First-principles data

| compound | space group | system | measured | method | remark | result |
|---|---|---|---|---|---|---|
| Ti3WSi2Ge2 | Pm | -3.6% biaxial strain in the (001) plane | - | r2SCAN | - | longest distance from Ti to its first shell of neighbours 2.946 Å; strain normal to the (001) plane 2.647 % |
| ordered W0.5Mo0.5S2 | - | sheet, +0.5% biaxial strain in its plane | - | LDA | - | ionization potential 6.07 eV |
| cesium hexafluorosilicate (Cs2SiF6) | Fm-3m | +1% uniaxial strain along [111] | unstrained Cs2SiF6 (Fm-3m): highest zone-centre phonon 723 cm⁻¹ (powder, infrared absorption in Nujol mull) | r2SCAN+D3(BJ) | without LO-TO splitting | highest zone-center phonon frequency 721 cm⁻¹ |
| C15 ScAl2 | Fd-3m | at 10 GPa | - | PBEsol | - | volume 16.3 Å³ per atom |
| lead nickel tungstate (Pb2NiWO6) | I4/m | - | - | mBJ | - | largest spin moment on one atom 1.804 μB |
| NiPtFe2 | Cmmm | - | - | LDA | - | net magnetic moment 1.58 μB per atom |
| HfTiCN | Cm | - | - | PBEsol | - | volume 10.8 Å³ per atom |
| K3TaBi2O9 | P4/mmm | - | - | r2SCAN | - | formation energy -1.80 eV per atom |
| PtRu3 | P-6m2 | - | - | PET-MAD-S 1.6 (machine-learned potential) | - | volume 14.0 Å³ per atom |
| ferric oxide (Fe2O3) | R-3c | -0.8% biaxial strain in the (0001) plane | - | rigid-ion Morse (force field) | - | energy relative to the unstrained cell 1.525 meV/atom; mean in-plane stress, positive in tension -3.266 GPa |
| NiCo2Si6 | P-3m1 | - | - | PBE | - | density of states within about 0.2 eV of the Fermi level 0.242 states/eV per atom |
| tetrairon nitride (Fe4N) | P-43m | - | Fe4N (E2_1 cubic, Pm-3m): ordered moment 2.98 μB (for Fe, 1a site) | PBEsol | - | density of states within about 0.2 eV of the Fermi level 1.312 states/eV per atom; spin polarisation near the Fermi level -40.52 %; largest spin moment on one atom 2.079 μB |
| chalcopyrite copper gallium diselenide | I-42d | +3% biaxial strain in the (001) plane, other dimensions held | unstrained CuGaSe2 (chalcopyrite, I-42d): band gap 1.67 eV | PBEsol+U | - | theoretical band gap 0.30 eV |
| NbW3S8 | P-6m2 | +3% biaxial strain in the (0001) plane | - | GFN1-xTB (tight binding) | - | volume 17.8 Å³ per atom |
| MgNaAs | P4/nmm | +1.5% uniaxial strain along [001] | - | GW (G0W0 from PBE) | - | theoretical smallest direct gap 1.664 eV |
| TlNaF4 | R-3m | - | - | PET-MAD-S 1.6 (machine-learned potential) | - | volume 13.4 Å³ per atom |